DFT results

barium nickel tungstate (Fm-3m) was studied in r2SCAN+U, where its volume equals 13.2 Å³ per atom. In experiments on it, the volume is 13.12 Å³/atom (diffraction). Within r2SCAN+rVV10, Cu2KNbSe4 (Ama2) is found to have a formation energy from the elements of -0.84 eV/atom. Ca3MgSi2 (Pmc21) was studied in r2SCAN+rVV10, where its volume equals 24.9 Å³ per atom. Within the Bethe-Salpeter equation (on r2SCAN's bands), K2PtH6 (Fm-3m) is found to have a Bethe-Salpeter binding energy Eb of the first singlet exciton of 1.313 eV, a splitting between the lowest singlet and the lowest bright exciton of 531 meV, a total oscillator strength per unit volume of the lowest-energy bright exciton of 10.24 per nm³ and a singlet–triplet energy gap ΔEST of 642.6 meV. Within DFT-r2SCAN, LiSb2Sn (R-3m) is found to have a formation energy from the elements of -0.06 eV/atom. O8Sr2Ti3 (Cmm2) was studied in DFT-r2SCAN, where its volume equals 11.8 Å³ per atom. Within DFT-PBEsol, B2Rh2Y (I4/mmm) is found to have a phonon-limited electrical resistivity at room temperature in the lowest-resistivity direction of 16.51 micro-ohm cm, a ρ_max/ρ_min over crystal directions of 1.26 and a line resistivity at 8 nm linewidth and 300 K (square cross-section) of 28.3 micro-ohm cm. lanarkite (monobasic lead sulfate) was studied in DFT-HSE06, where its theoretical minimum direct energy gap equals 4.48 eV. ZrSi2 (Fddd) was studied in DFT-r2SCAN, where its mass per unit volume equals 4.93 g/cm3 and its DOS at EF equals 0.317 per eV per atom. Experiment gives ZrSi2 (orthorhombic, Cmcm) a density of 4860 kg/m³, or 4.86 g/cm³. gallium(II) sulfide (C2/m) was studied in r2SCAN+rVV10, where its volume equals 21.4 Å³ per atom. Experimentally, GaS (P63/mmc) has a volume of 21.57 Å³/atom (diffraction). Within DFT-r2SCAN, Cs3CaF5 (Immm) is found to have a mass per unit volume of 4.28 g/cm3, an energy above the convex hull of competing phases of 19 meV per atom and an E_coh per atom of 4.28 eV/atom. Cs2CuI6Sc (Fm-3m) was studied in a fit to the RPA's screening (on r2SCAN's bands), where its range-separation parameter μ equals 1.16 Å⁻¹. Within DFT-r2SCAN, CaMg2N2 (P-3m1) is found to have an effective hole mass mh* along the direction of largest mass of 1.99 m_0, a vertical energy spacing from the valence band edge to the next band below of 0.07 eV, a smallest direct gap between the first and second conduction bands near the band edge of 2.16 eV, a minimum energy spacing between the highest and second-highest valence bands near the band edge of 0.00 eV, a magnitude of the exchange splitting of the conduction band edge of 0.00 eV and a depth of the highest opposite-spin valence state below the valence band maximum of 0.00 eV. Within DFT-r2SCAN, sodium germanide (P4/mmm) is found to have a mass per unit volume of 3.94 g/cm3, an energy above the convex hull of competing phases of 234 meV per atom, an E_coh per atom of 2.46 eV/atom and a DOS at EF of 0.38 per eV per atom. As measured, NaGe (monoclinic, P21/c) has a density of 3.14 g/cm³ (X-ray density). CdNa2Se2 (P3m1) was studied in r2SCAN+rVV10, where its mass per unit volume equals 4.28 g/cm3, its energy above the convex hull of competing phases equals 32 meV per atom and its E_coh per atom equals 2.84 eV/atom. AlPS4 (I222) was studied in r2SCAN+rVV10, where its frequency of the highest optical mode at q = 0 neglecting LO–TO splitting equals 590 cm-1, its wavenumber of the most intense Raman band in the 120–400 cm⁻¹ region equals 145 cm-1, its scattering efficiency S of the strongest band at Raman shifts from 120 to 400 cm⁻¹ equals 267.3 10⁻⁹ per cm and steradian, its Raman efficiency summed over all non-longitudinal modes between 120 and 400 cm⁻¹ equals 707.2 10⁻⁹ per cm and steradian and its area of the dominant Raman band in the 120–400 cm⁻¹ window normalised to the whole-spectrum area equals 16 %.